First-principles data

SnGeSiO6 (No. 3) / HSE06@PBE / computed direct band gap: 4.523 eV
ZrPCl (No. 156), -0.8% biaxial strain in the (0001) plane / LDA (VWN) / computed direct band gap: 1.760 eV
ordered Hf0.5Zr0.5O2 (No. 7) / HSE06 / computed direct band gap: 5.903 eV
Ga3P2As (No. 156), +0.75% uniaxial strain along [0001] / PW91 / computed direct band gap: 1.418 eV
wurtzite BeSe / HSE06 / computed direct band gap: 4.993 eV [experimental value: BeSe (zincblende, F-43m): smallest direct gap = 5.5 eV (direct gap at zone centre)]
Sr2HfPbO6 (Fm-3m) / PBE / computed direct band gap: 3.030 eV
PbBa2GeF12 (No. 12), -1.5% uniaxial strain along [010] / PW91 / computed direct band gap: 2.575 eV
B1 AlN / HSEsol / computed direct band gap: 7.209 eV [experimental value: AlN (F-43m): smallest direct gap = 5.93 eV (film, spectroscopic ellipsometry)]